DFT (PBEsol) gives B1 MgS (+0.75% biaxial strain in the (111) plane) a mean atomic volume of 17.5 Å³/atom. In the lab, unstrained MgS (Fm-3m) shows a volume of 17.61 Å³/atom (diffraction).

DFT-LDA predicts that AlB$_{3}$N$_{2}$As$_{2}$ (space group Pmm2, #25) (remark: doubtful: it includes the strain energy of another functional's geometry) has a ΔH$_{f}$ of -0.02 eV/atom.